Computed values

| Formula | Space group | System | Theory | Remark | Result | measured |
|---|---|---|---|---|---|---|
| rhombohedral Hf5CN4 | R-3m | (0001) plane strained biaxially by +1.5%, remaining dimensions unchanged | LDA | - | density of states within about 0.2 eV of the Fermi level 0.280 states/eV per atom; energy relative to the unstrained cell 9.889 meV/atom; mean in-plane stress, positive in tension 9.815 GPa | - |
| monoclinic Y2GaAlN4 | P2/m | - | PBE0 | - | calculated band gap 2.90 eV | - |
| tetragonal Sn4As | I4/mmm | cell parameters taken from Bi4As | PBE | - | mean distance from the Sn site to its first shell of neighbours 3.474 Å | - |
| Hf2Rh3Zn3 | P4mm | - | PET-OMAD-S (machine-learned potential) | - | shear modulus (Hill average) 63.07 GPa; Young's modulus (Hill average) 165.6 GPa; elastic constant C11 220.6 GPa; elastic constant C12 118.3 GPa; elastic constant C13 114.4 GPa; elastic constant C33 194.6 GPa | - |
| AlGaS3 | R32 | - | HSE06@PBE | - | calculated band gap 2.24 eV | - |
| rock-salt barium sulfide | - | -1% [110] uniaxial strain | PW91 | without LO-TO splitting | highest zone-center phonon frequency 143 cm-1 | unstrained BaS (Fm-3m): highest zone-centre phonon = 150 cm⁻¹ (infrared reflection TO mode) |
| trigonal TaSi3C4 | P3m1 | -1.5% [11-20] uniaxial strain | GFN1-xTB (tight binding) | - | density of states within about 0.4 eV of the Fermi level 0.270 states/eV per atom | - |
| rhombohedral Fe3TeO6 | R3 | -0.75% [0001] uniaxial strain | SevenNet-0 (machine-learned potential) | - | energy relative to the unstrained cell 0.196 meV/atom; uniaxial stress, positive in tension -0.748 GPa | - |
| Mn3Ru3AsP2 | P-6 | on the lattice of Mn3Ni3AsP2 | PBEsol | - | density of states within about 0.2 eV of the Fermi level 0.923 states/eV per atom; spin polarisation near the Fermi level 10.53 %; largest spin moment on one atom 2.390 μB | - |
| fcc rhodium | - | - | PBE | - | density of states within about 0.2 eV of the Fermi level 1.367 states/eV per atom; mean Fermi velocity 5.864 10⁵ m/s | - |
| orthorhombic WTaSiN | Pmm2 | - | PBE | - | density 12.63 g/cm³; mean distance to the nearest neighbour 2.306 Å; lattice constant a 2.811 Å; lattice constant b 2.879 Å; lattice constant c 6.612 Å; mean distance from the Ta site to its 2 nearest neighbours 2.241 Å | - |
| rhombohedral CuInAsCl | R3m | - | PBE+D3(BJ) | - | density of states within about 0.2 eV of the Fermi level 0.381 states/eV per atom | - |
| rhombohedral Li2CoMn3O8 | R-3m | - | HSE06 | - | net magnetic moment 0.57 μB/atom | - |
| trigonal Ta2NbCo9 | P-3m1 | +3% [11-20] uniaxial strain, lateral dimensions fixed | PBEsol | - | density of states within about 0.4 eV of the Fermi level 1.145 states/eV per atom; energy relative to the unstrained cell 14.44 meV/atom; uniaxial stress, positive in tension 12.97 GPa | - |
| trigonal LiCdVF6 | P-31c | - | PBE+U | - | formation energy -3.00 eV/atom | - |
| YScAlN3 | Amm2 | - | r2SCAN | - | calculated smallest direct gap 0.827 eV | - |
| tetragonal PbCdSSe | P4/mmm | - | PET-OMat-S (machine-learned potential) | - | bulk modulus 54 GPa | - |
| W5Ge4Si6 | Cm | -1% biaxial strain in the (001) plane | PBEsol | - | longest distance from Ge to its first shell of neighbours 2.754 Å; strain normal to the (001) plane 0.399 % | - |
| MgAl2Se4 | - | two-dimensional crystal | PBE | - | electron affinity 3.32 eV | - |
| L12 Fe3Ga | Pm-3m | +3% [001] uniaxial strain | PET-OMat-S (machine-learned potential) | - | energy relative to the unstrained cell 2.433 meV/atom; uniaxial stress, positive in tension 2.291 GPa | - |
| cubic perovskite cesium magnesium fluoride | - | - | GW (G0W0@PBE) | - | calculated smallest direct gap 10.54 eV | - |
| Sn3C2Ge | I-4m2 | +1% uniaxial strain along [110] | PBE+D3(BJ) | - | energy relative to the unstrained cell 0.542 meV/atom; uniaxial stress, positive in tension 0.995 GPa | - |
| AlSb | R-3m | - | PBE | - | volume 23.1 Å³/atom | AlSb (F-43m): volume = 28.86 Å³/atom (diffraction) |
| orthorhombic Hg2STe | Pmmn | - | PBE | - | density of states within about 0.2 eV of the Fermi level 0.435 states/eV per atom | - |